Simulation summary

| Crystal | Symmetry | Case | Theory | Remark | Result | experimental value |
|---|---|---|---|---|---|---|
| monoclinic Mg₃Cd₄S₆Se | Cm | Ga_Cd defect (site 1 of 4), 1 in every 8 substituted | SevenNet-0 (machine-learned potential) | - | substitution energy E_sub -0.2 eV | - |
| Cu2CdIn2Se5 | Cm | (010) surface, 8.3 Å film | HSE06 hybrid DFT | - | calculated E_gap 1.4 eV | - |
| hexagonal Co₁₁Cu₃ | P6̄m2 | - | MACE-MPA-0 (machine-learned potential) | - | bulk elastic modulus 178 GPa | - |
| triclinic SrInBF₆ | P1 | two-dimensional (2D) nanosheet, 2-layer stack | vdW-DF | doubtful | mh* (harmonic average over directions) 2.052 m_e | - |
| monoclinic PtPdNi₂Ge₄ | Pm | - | DFT (PBEsol) | - | heat of formation -0.4 eV per atom | - |
| rhombohedral In₃Te | R3̄m | (112̄0)-oriented surface, film thickness 6.2 Å | DFT (PBEsol) | - | electron work function 4.0 eV | - |
| KLaS2 | R-3m | (11-20) surface, 12.7 Å film | r2SCAN meta-GGA | - | calculated E_gap 2.7 eV | KLaS2 (R-3m): band gap = 3.82 eV (doped, band edge in photoluminescence excitation) |
| Co2Pd7Ni5 | P3m1 | Au substituting for Ni (site 5 of 5), 20% Au | HSE06 hybrid DFT | - | near-Fermi-level density of states (DOS, window half-width ≈ 0.4 eV) 0.479 states/eV per atom; spin polarisation near the Fermi level -45.86 %; net μ_spin per cell 10.53 μB; largest single-site spin moment (m_max) 2.277 μB | - |
| Ca3Zn | Pnma | (010) surface, 5.0 Å film | vdW-DF-cx | - | calculated E_gap 0.0 eV | - |
| LuPb2 | I4/mmm | (100) surface, 9.6 Å film | r2SCAN meta-GGA | - | average distance from each atom to its closest neighbor 3.216 angstrom; height difference between the highest and lowest nuclei in the film 7.624 angstrom; shortest interatomic distance d_min 3.132 angstrom | - |
| Li10ZnAgCu2 | C2 | - | PET-OMat-S (machine-learned potential) | - | heat of formation -0.1 eV per atom | - |
| trigonal Ge₅Si | P31m | Al_Si defect, 1 in every 6 substituted | MACE-MPA-0 (machine-learned potential) | - | substitution energy E_sub 0.1 eV | - |
| hexagonal SrPdP | P6̄m2 | (112̄0)-oriented surface, film thickness 10.2 Å | BLYP | doubtful: it includes the strain energy of another functional's geometry | γ_surf 0.8 J/m² | - |
| orthorhombic HgZn₃Te₄ | Pmn2₁ | Bi_Hg defect, 1 in every 4 substituted | r2SCAN meta-GGA | doubtful: the k-mesh, or the interpolation on it, may be too coarse | mean dopant-site bond length (CN = 4) 3.090 angstrom | - |
| rock-salt PbTe | Fm3̄m | Ta_Pb defect, 1 in every 16 substituted | AM05 | doubtful | substitution energy E_sub 3.3 eV | - |
| hexagonal Y₂Co₃Ge | P6₃/mmc | (101̄0)-oriented surface, film thickness 4.5 Å | r2SCAN meta-GGA | - | average distance from each atom to its closest neighbor 2.466 angstrom; height difference between the highest and lowest nuclei in the film 3.396 angstrom; shortest interatomic distance d_min 2.206 angstrom | - |